DFT results

Formula & Space group & System & Method & Remark & Work function [eV] & experiment \\
\hline
PdSi (palladium monosilicide) & P4/nmm, No. 129 & (001) facet, 10.1 Å thick layer & DFT-PBEsol & - & 4.05 & - \\
CuZnO2 & - & (110) film, about 8 Å thick ({110} on the underlying tetragonal axes), with Ge for the outermost Cu & optB88-vdW & doubtful: the run may have ended in a false, metastable or unconverged electronic or spin state & 4.95 & - \\
Ti$_{2}$FeS$_{4}$(001) surface & C2/m, No. 12 & 15.0 Å thick layer & DFT (LDA) & doubtful & 5.23 & - \\
TiZrN$_{2}$(10$\bar{1}$0) surface & R$\bar{3}$m, No. 166 & 4.5 Å thick layer & DFT-PBE & - & 3.92 & - \\
WHfO$_{4}$(101) surface & P4/mmm, No. 123 & 5.7 Å thick layer & DFT-PBEsol & - & 3.75 & - \\
Pd2SiGe & P21 & (001) surface, 21.4 Å film & DFT-PBEsol & - & 4.59 & - \\
CuAuGe$_{2}$(10$\bar{1}$0) surface & P$\bar{3}$m1, No. 164 & 3.4 Å thick layer & DFT-PBE & - & 4.52 & - \\
VSnSe4 & P2/m & sheet, 1 layer & PBE+D3(BJ) & - & 5.43 & - \\
NiPtGeSi(100) surface & P2$_{1}$, No. 4 & 9.7 Å thick layer & DFT (r2SCAN) & - & 4.79 & - \\
FeTeS & Pmn21 & (010) surface, 9.7 Å film & DFT-PBEsol & doubtful & 4.89 & - \\
Al$_{2}$Ti(001) surface & Cmcm, No. 63 & 5.6 Å thick layer & DFT (r2SCAN) & - & 4.22 & - \\
Al$_{2}$CuAg(11$\bar{2}$0) surface & P$\bar{6}$m2, No. 187 & 5.7 Å thick layer & DFT-PBEsol & - & 4.26 & - \\
Ti$_{5}$C$_{2}$N$_{3}$(100) surface & C2/m, No. 12 & 8.7 Å thick layer & DFT-PBE & - & 4.14 & - \\
fluorite-type Al2Cu & Fm-3m & (110) surface, 4.0 Å film & rev-vdW-DF2 & - & 4.59 & - \\
Zn$_{3}$SiSe & P3m1, No. 156 & 2D slab, 2-layer stack & r2SCAN+rVV10 & doubtful & 4.71 & - \\
VNbC(11$\bar{2}$0) surface & P3m1, No. 156 & 4.5 Å thick layer & DFT-PBEsol & - & 3.58 & - \\
WTe$_{2}$ (tungsten(IV) telluride) & - & 2D slab & DFT-PBE & - & 4.37 & - \\
C (carbon) & R$\bar{3}$m, No. 166 & 2D slab, 1-layer slab & vdW-DF-C09 & doubtful & 4.55 & C (graphene, P63/mmc): work function 4.6 eV (monolayer) \\
PbScY(100) surface & I4/mmm, No. 139 & 6.7 Å thick layer & DFT (r2SCAN) & - & 3.50 & - \\
RuTiSi & - & film, in (001) orientation,, slab thickness of about 7 Å, indexed in the ordered cell, Si atoms nearest the surface replaced with Al & DFT-PBEsol & - & 3.41 & - \\
Zr$_{3}$S$_{4}$Se$_{2}$ & - & neutral Se monovacancy (VSe) in a sheet, periodic cell with 27 atoms & DFT-PBEsol & - & 5.14 & - \\
CrB4 & Immm & (110) surface, 9.7 Å film & DFT-PBEsol & doubtful & 5.33 & - \\
Sn$_{2}$W(0001) surface & P6$_{2}$22, No. 180 & 10.0 Å thick layer & DFT (r2SCAN) & - & 4.21 & - \\
GeSb$_{2}$Se$_{2}$Te$_{2}$ & R3m, No. 160 & 2D slab, 2-layer stack & rev-vdW-DF2 & doubtful & 4.90 & - \\